Simulation summary

cubic Rh₄TiHf₃P₄ (P-43m) (using the Hf₃TiRh₄As₄ cell parameters) was studied in HSE06, where its lowest optical phonon at the zone centre (negative if imaginary) equals 107.0 cm⁻¹.
monoclinic GaInS₂ (P2₁/m) was studied in WC, where its volume equals 26.8 Å³/atom.
monoclinic BiPbZnSb (Cc) was studied in r2SCAN, where its mean distance from Bi to its 4 nearest neighbours equals 2.872 Å.
cubic GaLiK₂F₆ (Fm-3m) was studied in HSE06, where its calculated smallest direct gap equals 8.961 eV.
tetragonal AuRbC₂ (P4/mmm) was studied in r2SCAN, where its volume equals 26.2 Å³/atom.
Within PBEsol, orthorhombic In₂YLaO₆ (Pmn2₁) is found to have a hole mass (harmonic mean over directions) of 1.103 m_e, a shear modulus (Hill average) of 58.99 GPa, a Young's modulus (Hill average) of 157.2 GPa, a highest zone-centre vibration of the computed cell of 598.7 cm⁻¹, an energy of mixing from LaInO3 and YInO3 in the Pnma structure of 2.820 meV/atom and a Poisson's ratio (Hill average) of 0.332.
Within r²SCAN+D3(BJ), Y3B2 (R-3m) (remark: without LO-TO splitting) is found to have a top optical phonon of 482 cm-1.
trigonal Cu₃KSe₂ (P-3m1) (using the RbCu₃Se₂ cell parameters) was studied in r2SCAN (remark: doubtful: two programs disagree under PBEsol), where its mean distance from the K site to its 6 nearest neighbours equals 3.465 Å.
tetragonal In₃AuBa (I4mm) ((110) plane strained biaxially by +2%) was studied in r2SCAN, where its lattice constant a equals 4.817 Å, its lattice constant c equals 12.29 Å, its density equals 7.911 g/cm³, its mean distance to the nearest neighbour equals 2.973 Å, its shortest distance from Ba to its first shell of neighbours equals 3.602 Å and its longest distance from Ba to its first shell of neighbours equals 3.995 Å.
Within WC, Ru2HfGe2 (I4/mmm) is found to have a calculated band gap of 0.00 eV.
tetragonal Al₂ZnNiEu (I4mm) was studied in PBEsol, where its transverse speed of sound in a polycrystal equals 2.394 km/s and its elastic Debye temperature equals 305.2 K.
Within r2SCAN, trigonal Ga₅InAs₆ (P31m) is found to have a lattice constant a of 7.007 Å, a lattice constant c of 6.666 Å, a density of 5.348 g/cm³ and a mean distance to the nearest neighbour of 2.466 Å.
Within optB86b-vdW, tetragonal ScGeO (P4/nmm) (remark: doubtful) is found to have a density of states within about 0.2 eV of the Fermi level of 0.383 states/eV per atom.
Within HSE06, tetragonal Zr₃GeO₈ (I-42m) ([001], [110] shear strain component = +1.5%) is found to have a calculated smallest direct gap of 5.924 eV.
CaZnBi (I4/mmm) was studied in HSE12+SOC, where its density of states within about 0.2 eV of the Fermi level equals 0.215 states/eV per atom.
tetragonal HgFeZr₂ (P4/mmm) was studied in PBEsol+DMFT, where its largest lasting moment of a d shell in the paramagnet equals 0.611 μB, its largest instantaneous moment of a d shell equals 1.807 μB and its mass enhancement of the quasiparticles equals 1.482.
Within GAM, MgPbP2 (I-42d) is found to have a lowest optical phonon at the zone centre (negative if imaginary) of 68.49 cm⁻¹.
MgCd2Nd (Fm-3m) was studied in HSE12, where its volume equals 26.1 Å³/atom.
Within r2SCAN, rhombohedral SnPdAu₂ (R3m) (using the Au₂CuSn cell parameters) is found to have a mean distance to the nearest neighbour of 2.661 Å and a mean distance from the Pd site to its 7 nearest neighbours of 2.673 Å.
Within PET-MAD-S 1.6+D3(BJ) (machine-learned potential), fluorite-type RaF₂ is found to have a volume of 22.3 Å³/atom. When RaF2 (Fm-3m) is measured, the volume is 21.52 Å³/atom (diffraction).
Within r2SCAN, PtRuNi2Si2 (P4mm) is found to have a lattice constant a of 3.500 Å, a lattice constant c of 6.030 Å, a density of 10.56 g/cm³, a mean distance to the nearest neighbour of 2.325 Å and a mean distance from Pt to its 13 nearest neighbours of 2.752 Å.
TlGa2Al3As6 (P3m1) was studied in PBEsol, where its lowest optical phonon at the zone centre (negative if imaginary) equals 25.76 cm⁻¹.
tetragonal GaCo₂Y₃ (P4/mmm) ((001) plane strained biaxially by -1.5%) was studied in HLE17 (remark: doubtful), where its net moment equals 0.16 μB/atom.
Within PET-OMat-S+D3(BJ) (machine-learned potential), AcRhH6 (R-3m) (-3% biaxial strain in the (0001) plane, other dimensions held) is found to have a mean in-plane stress, positive in tension of -6.102 GPa.